According to DFT-PBEsol, Ge (I4/mmm) (initial space group I4/mmm) has a volume of 18.4 Å³/atom. Measurements on Ge (Fd-3m) find a volume of 22.64 Å³/atom (298 K, diffraction).

According to DFT-PBEsol, LiAuF₆ (R3̄) (remark: doubtful) has a volume of 12.7 Å³/atom.

At the DFT (LDA) level, GeSi₃C₄ (P3m1) (under biaxial strain of -0.5% in the (0001) plane) shows a volume of 10.5 Å³/atom.

According to PET-MAD-S 1.6 (machine-learned potential), Zr₅Al₂C₃ (R3̄m) (under biaxial strain of -0.5% in the (0001) plane) has a volume of 16.4 Å³/atom.

At the DFT (r2SCAN) level, simple cubic Sb (remark: doubtful: the k-mesh, or the interpolation on it, may be too coarse) shows a volume of 29.6 Å³/atom. In experiments on it, the volume is 31.55 Å³/atom (diffraction).

At the DFT (r2SCAN) level, In₄AlAs₅ (R3m) shows a volume of 27.3 Å³/atom.

At the rev-vdW-DF2 level, W₂S₃Se (P3m1) shows a volume of 18.3 Å³/atom.

According to DFT-PBE, IrPd₃Si₄ (Pm) has a volume of 14.9 Å³/atom.

At the DFT (r2SCAN) level, InAu₂Sb₃ (P3m1) shows a volume of 29.9 Å³/atom.

At the CHGNet 0.3.0 (machine-learned potential) level, AlZn (Pmma) shows a volume of 15.8 Å³/atom.

At the DFT-PBE level, VCo6Sn2Ge4 (P6/mmm) shows a volume of 14.0 Å³/atom.

At the PBE+U level, Cr₂GeO₅ (Cmc2₁) shows a volume of 12.6 Å³/atom.